Simulation summary

Within PET-MAD-S 1.6 (machine-learned potential), ZrTaNb4N6 in P3m1, no. 156 ((0001) in-plane biaxial strain of -0.75%) is found to have an E_strain of 2.365 meV per atom and an average in-plane stress (tensile positive) of -4.740 GPa.

RbTl2Bi in Fm-3m, no. 225 ((001) in-plane biaxial strain of -0.8%) was studied in DFT (PBE), where its mean atomic volume equals 35.5 A^3/atom.

ceria (CeO2) was studied in DFT (PBE), where its modulus of rigidity (Hill average) equals 65.92 GPa, its VRH Young's modulus equals 175.3 GPa, its elastic modulus C11 equals 324.4 GPa, its elastic modulus C12 equals 95.58 GPa and its elastic modulus C44 equals 44.79 GPa. When it is measured, the shear modulus is 82.7 GPa (cubic fluorite, ceramic, ultrasonic shear sound speed and XRD density), the Young's modulus is 249 GPa (fluorite, polycrystal, 298 K), the C11 is 403 GPa (fluorite, single crystal, 298 K), the C12 is 105 GPa (Brillouin scattering) and the C44 is 60 GPa (Brillouin scattering).

Within PET-OMat-S (machine-learned potential), CaSc2Si2O8 in P-3c1, no. 165 ((0001) in-plane biaxial strain of -1.6%) is found to have a mean atomic volume of 14.7 A^3/atom.